We ran HSE06 hybrid DFT on Sc2Sn in P63/mmc and found that its bulk modulus is 78 GPa.
We ran MACE-MPA-0 (machine-learned potential) on In$_{3}$ZnSr$_{2}$ in Cm and found that its shear modulus (Hill average) is 20.95 GPa, its Young's modulus (Hill average) is 51.76 GPa, its Poisson's ratio (Hill average) is 0.235, its longitudinal speed of sound in a polycrystal is 3.269 km/s, its transverse speed of sound in a polycrystal is 1.924 km/s and its elastic Debye temperature is 207.6 K.
We ran DFT (PBEsol) on silver indium telluride in R3m (remark: without LO-TO splitting) and found that its highest zone-center phonon is 179 cm-1. In the lab, AgInTe2 (I-42d) shows a highest zone-centre phonon of 168 cm⁻¹ (far-infrared reflectivity).
We ran DFT (PBEsol) on ordered Sn$_{0.1}$Si$_{0.7}$Ge$_{0.2}$ in Cm and found that its shear modulus (Hill average) is 53.51 GPa, its Young's modulus (Hill average) is 131.5 GPa, its highest zone-centre vibration of the computed cell is 484.1 cm⁻¹, its energy of mixing from SnGe9 and SnSi9 in the Imm2 structure is 10.09 meV/atom, its Poisson's ratio (Hill average) is 0.229 and its Vickers hardness (empirical estimate) is 8.079 GPa.
We ran r2SCAN meta-GGA on Lu$_{3}$LaN$_{2}$Se$_{2}$F$_{2}$ in Cm (biaxially strained by -1% in the (010) plane) and found that its theoretical band gap is 2.08 eV.
We ran DFT (PBEsol) on MgBaSbH in P3m1 and found that its elastic constant C13 is 21.17 GPa, its elastic constant C33 is 34.04 GPa, its elastic constant C44 is 31.28 GPa, its Poisson's ratio (Hill average) is 0.210, its longitudinal speed of sound in a polycrystal is 3.807 km/s and its transverse speed of sound in a polycrystal is 2.305 km/s.
We ran mBEEF on Al$_{4}$Cu$_{2}$PtIr in Cmm2 and found that its formation energy is -0.74 eV/atom.
We ran DFT (PBEsol) on OsSb4 in C2221 and found that its bulk modulus is 96 GPa.
When Sr3Mg2Cu2As4 in P-3m1 is calculated with DFT (PBEsol), the theoretical smallest direct gap is 0.484 eV.
We ran HSE06 hybrid DFT on CuAgGe2N2O2 in Pm and found that its theoretical band gap is 2.19 eV.
When AlGaSrS$_{4}$ in P4/nbm (at the lattice parameters of BaGaAlS$_{4}$) is calculated with HLE16, the theoretical smallest direct gap is 3.598 eV.
When GaB$_{3}$As$_{4}$ in P$\bar{3}$m1 is calculated with SevenNet-l3i5 (machine-learned potential), the formation energy is 0.45 eV/atom.
We ran PET-OMat-S (machine-learned potential) on Pd$_{2}$SrP$_{4}$ in I4/mmm and found that its elastic constant C44 is 32.39 GPa, its Poisson's ratio (Hill average) is 0.326, its longitudinal speed of sound in a polycrystal is 5.265 km/s, its transverse speed of sound in a polycrystal is 2.674 km/s and its elastic Debye temperature is 330.5 K.
We ran r2SCAN meta-GGA on ordered In$_{0.5}$Al$_{0.5}$P$_{0.75}$Sb$_{0.25}$ in Pmm2 (at the lattice parameters of In$_{2}$Al$_{2}$P$_{3}$As) and found that its mean distance to the nearest neighbour is 2.445 Å and its mean distance from the Sb site to its 4 nearest neighbours is 2.635 Å.
We ran SCAN on Al$_{3}$Nb$_{2}$Hf$_{2}$ in P6/mmm and found that its volume is 17.7 Å³/atom.
When Co$_{2}$ZrP$_{2}$ in P$\bar{3}$m1 (P = 4.5 GPa) is calculated with r2SCAN meta-GGA (remark: without LO-TO splitting), the highest zone-center phonon is 422 cm-1.